crystal & symmetry & case & method & remark & result & experimental value \\
\hline
ZnGeN2 & P3m1 & +0.8% biaxial strain in the (10-10) plane & PET-OMAD-S+D3(BJ) (machine-learned potential) & - & volume 11.4 Å³/atom & unstrained ZnGeN2 (Pna21): volume 11.40 Å³/atom (diffraction) \\
WMoS2Se2 & P-6m2, no. 187 & (0001) biaxial strain, ε = -1.5% & DFT-LDA & - & computed band gap 0.79 eV & WMoS2Se2 (alloy, P63/mmc): optical gap 1.74 eV (nanostructure, UV-Vis absorbance) \\
B2NAs & P-4m2, no. 115 & (110) in-plane biaxial strain of +1%, no out-of-plane cell relaxation & HSE06 hybrid DFT & - & computed smallest direct gap 0.923 eV & - \\
VAsCl & Amm2, no. 38 & (100) in-plane biaxial strain of -4.5%, no out-of-plane cell relaxation & vdW-DF & doubtful: the cell may not be fully relaxed & magnetic moment 0.00 μB/atom & - \\